First-principles data

[DFT-PBE] monoclinic PdNi2ZnSb4 (P2/m, No. 10), -3% biaxial strain in the (100) plane: electronic density of states near the Fermi level (within about 0.2 eV) = 0.409 states/eV per atom, ΔE vs. the undeformed cell = 18.54 meV per atom, mean biaxial stress (tension positive) = -4.922 GPa
[PBE+D3(BJ)] tetragonal Cu6InSn (P4/mmm, No. 123), +1% biaxial strain in the (001) plane: electronic density of states near the Fermi level (within about 0.2 eV) = 0.293 states/eV per atom, mean biaxial stress (tension positive) = 1.558 GPa
[DFT-PBEsol] tetragonal VFe3N (P4/mmm, No. 123), -1.5% biaxial strain in the (110) plane (remark: doubtful): electronic density of states near the Fermi level (within about 0.2 eV) = 0.943 states/eV per atom, spin polarization ratio near the Fermi energy = -6.33 %, highest spin magnetic moment among all atomic sites = 2.194 μB, ΔE vs. the undeformed cell = 7.679 meV per atom, mean biaxial stress (tension positive) = -8.174 GPa
[DFT-PBEsol] hcp Y (P63/mmc, No. 194), +2.4% biaxial strain in the (0001) plane: electronic density of states near the Fermi level (within about 0.2 eV) = 1.863 states/eV per atom, average Fermi velocity = 2.804 10⁵ m/s, ΔE vs. the undeformed cell = 9.041 meV per atom, mean biaxial stress (tension positive) = 2.007 GPa
[DFT (LDA)] hexagonal Zr6FeTe2 (P-62m, No. 189), +0.75% shear strain between [0001] and [11-20]: electronic density of states near the Fermi level (within about 0.2 eV) = 0.905 states/eV per atom
[PBE+D3] Sr3Ca3Au2Hg2 (Amm2) (remark: doubtful): electronic density of states near the Fermi level (within about 0.2 eV) = 0.561 states/eV per atom
[DFT-r2SCAN] FeNi (Pm-3m): electronic density of states near the Fermi level (within about 0.2 eV) = 1.291 states/eV per atom, spin polarization ratio near the Fermi energy = -77.87 %, highest spin magnetic moment among all atomic sites = 3.046 μB; vs experimental value: FeNi (alloy, Fm-3m): ordered moment 2.6 μB (for Fe, neutron diffuse scattering)
[DFT-PBEsol] hexagonal TaInO2 (P-6m2, No. 187): electronic density of states near the Fermi level (within about 0.2 eV) = 0.312 states/eV per atom
[DFT-r2SCAN] cubic ThFe2 (Fd-3m, No. 227), spins ferromagnetic: electronic density of states near the Fermi level (within about 0.2 eV) = 1.035 states/eV per atom, spin polarization ratio near the Fermi energy = -48.60 %, highest spin magnetic moment among all atomic sites = 2.284 μB
[PBE+U] trigonal MnZnOTe (P3m1, No. 156): electronic density of states near the Fermi level (within about 0.2 eV) = 0.085 states/eV per atom, spin polarization ratio near the Fermi energy = 41.21 %, highest spin magnetic moment among all atomic sites = 4.491 μB
[DFT-PBE] monoclinic Ti2AgAl5 (P2, No. 3): electronic density of states near the Fermi level (within about 0.2 eV) = 0.661 states/eV per atom
[DFT-PBEsol] fcc Ru: electronic density of states near the Fermi level (within about 0.2 eV) = 1.049 states/eV per atom, average Fermi velocity = 6.937 10⁵ m/s, arithmetic mean of the Voigt and Reuss shear moduli = 199.9 GPa, VRH-averaged elastic modulus E = 502.0 GPa, c11 = 516.0 GPa, c12 = 255.2 GPa; vs experimental value: Ru (P63/mmc): shear modulus 172.6 GPa; Ru (hcp, P63/mmc): Young's modulus 432 GPa
[DFT-PBEsol] TiW2NbSi4 (Pmm2): electronic density of states near the Fermi level (within about 0.2 eV) = 0.471 states/eV per atom
[RPBE] trigonal ordered Sn0.125Ge0.625Si0.25 (P3m1, No. 156), -1.5% uniaxial strain along [0001], other dimensions held: electronic density of states near the Fermi level (within about 0.2 eV) = 0.065 states/eV per atom
[DFT-r2SCAN] cubic CuMg (Pm-3m, No. 221): electronic density of states near the Fermi level (within about 0.2 eV) = 0.283 states/eV per atom, average Fermi velocity = 12.13 10⁵ m/s
[DFT (LDA)] ZrTa3AlC5 (R3m), -1.5% uniaxial strain along [0001]: electronic density of states near the Fermi level (within about 0.2 eV) = 0.227 states/eV per atom, ΔE vs. the undeformed cell = 3.599 meV per atom, uniaxial stress (+ tensile, − compressive) = -7.016 GPa